Simulation summary

half-Heusler NiSbY
functional: PBEsol
average volume per atom: 20.6 Å³/atom
lab value: volume = 20.96 Å³/atom (diffraction)